Calculated properties

Within r2SCAN+SOC, Ni at the Pt position (5-fold site) in SrPt3Ga4 (space group No. 123) (8.33% Ni) is found to have a density of electronic states g(E) within roughly 0.4 eV on either side of the Fermi level of 0.411 states/eV per atom. NbW3S3Se5 (space group No. 6) was studied in rVV10, where its density of electronic states g(E) within roughly 0.4 eV on either side of the Fermi level equals 0.282 states/eV per atom. The neutral Ni vacancy (site 3 of 4) in Hf2Ni9Sn (space group No. 123) (48-atom cell) was studied in DFT (PBEsol), where its density of electronic states g(E) within roughly 0.4 eV on either side of the Fermi level equals 0.359 states/eV per atom. Zn at the Si position in YCuSi (space group No. 194) (1 in 8) was studied in r2SCAN+SOC, where its density of electronic states g(E) within roughly 0.4 eV on either side of the Fermi level equals 0.461 states/eV per atom. Neutral antisite Y on the La sublattice in La3Y3ScSe8 (space group No. 166) (30-atom cell) was studied in DFT (r2SCAN), where its density of electronic states g(E) within roughly 0.4 eV on either side of the Fermi level equals 0.513 states/eV per atom. Within DFT (r2SCAN), Sn2Si6C5Ge3 (space group Pm) is found to have a density of electronic states g(E) within roughly 0.4 eV on either side of the Fermi level of 0.152 states/eV per atom. Fe at the Pd position (site 2 of 2) in TiAl3-type Pd3In (1 in 24) was studied in DFT (PBEsol), where its density of electronic states g(E) within roughly 0.4 eV on either side of the Fermi level equals 0.549 states/eV per atom, its spin polarization near the Fermi level equals -19.10 %, its total magnetic moment per cell equals 3.468 Bohr magnetons and its largest single-site spin moment (m_max) equals 2.997 Bohr magnetons. Within DFT (PBEsol), the neutral Nb vacancy (site 2 of 2) in TaNb4VN6 (space group No. 146) (48-atom cell) is found to have a density of electronic states g(E) within roughly 0.4 eV on either side of the Fermi level of 0.303 states/eV per atom. Neutral H at an interstitial site in A15 W3Si (32-atom cell) was studied in hybrid DFT (HSE06), where its density of electronic states g(E) within roughly 0.4 eV on either side of the Fermi level equals 0.353 states/eV per atom. Within DFT (PBEsol), Mo at the Cr position in CrCo7 (space group No. 225) (1 in 4) (remark: doubtful) is found to have a density of electronic states g(E) within roughly 0.4 eV on either side of the Fermi level of 1.308 states/eV per atom, a spin polarization near the Fermi level of -35.01 %, a total magnetic moment per cell of 29.69 Bohr magnetons and a largest single-site spin moment (m_max) of 1.700 Bohr magnetons. Within DFT (PBEsol), YCu3Al2 (space group No. 63) is found to have a density of electronic states g(E) within roughly 0.4 eV on either side of the Fermi level of 0.427 states/eV per atom. Within hybrid DFT (HSE06), NiAl3 (space group Pnma) is found to have a density of electronic states g(E) within roughly 0.4 eV on either side of the Fermi level of 0.230 states/eV per atom. Heusler TiCo2Al was studied in DFT (LDA), where its density of electronic states g(E) within roughly 0.4 eV on either side of the Fermi level equals 0.731 states/eV per atom, its spin polarization near the Fermi level equals 17.85 % and its largest single-site spin moment (m_max) equals 0.405 Bohr magnetons. Experiment gives it an ordered moment of 0.35 μB (for Co). The neutral P vacancy (4-fold site) in Y2Ir4CuP3 (space group No. 115) (40-atom cell) was studied in r2SCAN+SOC, where its density of electronic states g(E) within roughly 0.4 eV on either side of the Fermi level equals 0.363 states/eV per atom. The neutral Sr vacancy (next to 12 Pt and 4 Sr) in Sr3YPt8 (space group No. 8) (36-atom cell) was studied in DFT (PBEsol), where its density of electronic states g(E) within roughly 0.4 eV on either side of the Fermi level equals 0.596 states/eV per atom. Mn at the Ni position in Zr2NiAl8 (space group No. 123) (1 in 4) was studied in HISS, where its density of electronic states g(E) within roughly 0.4 eV on either side of the Fermi level equals 0.288 states/eV per atom. Within hybrid DFT (HSE06), Ag3SnSe3 (space group No. 148) (remark: doubtful: the cell's symmetry or starting geometry may have kept it from a lower structure) is found to have a density of electronic states g(E) within roughly 0.4 eV on either side of the Fermi level of 0.274 states/eV per atom. Within hybrid DFT (HSE06), ordered TaW0.75Mo0.25 (space group No. 47) is found to have a density of electronic states g(E) within roughly 0.4 eV on either side of the Fermi level of 0.654 states/eV per atom. Within HISS, La8Al2Ge (space group C2/m) is found to have a density of electronic states g(E) within roughly 0.4 eV on either side of the Fermi level of 0.750 states/eV per atom. Within hybrid DFT (HSE06), Zn at the Co position in L21 MnCo2Al (1 in 16) is found to have a density of electronic states g(E) within roughly 0.4 eV on either side of the Fermi level of 0.417 states/eV per atom, a spin polarization near the Fermi level of -34.75 %, a total magnetic moment per cell of 45.11 Bohr magnetons and a largest single-site spin moment (m_max) of 3.510 Bohr magnetons. Within DFT (PBEsol), Y at the Hf position in Hf2S (space group No. 194) (1 in 16) is found to have a density of electronic states g(E) within roughly 0.4 eV on either side of the Fermi level of 0.433 states/eV per atom. Within optB88-vdW, the neutral Al vacancy (site 3 of 4) in ordered Ba0.25Ca0.75Al2 (space group No. 160) (48-atom cell) is found to have a density of electronic states g(E) within roughly 0.4 eV on either side of the Fermi level of 0.518 states/eV per atom. Sr3NbAl2O9 (space group No. 164) was studied in HSE12s, where its density of electronic states g(E) within roughly 0.4 eV on either side of the Fermi level equals 0.298 states/eV per atom, its Hill-averaged shear modulus GH equals 99.02 GPa, its E_Hill equals 252.2 GPa, its elastic stiffness constant C11 equals 320.4 GPa, its elastic stiffness constant C12 equals 131.1 GPa and its elastic stiffness constant C13 equals 103.6 GPa. Pu3Al (space group P4mm) was studied in DFT (r2SCAN), where its density of electronic states g(E) within roughly 0.4 eV on either side of the Fermi level equals 1.718 states/eV per atom and its largest single-site spin moment (m_max) equals 4.571 Bohr magnetons.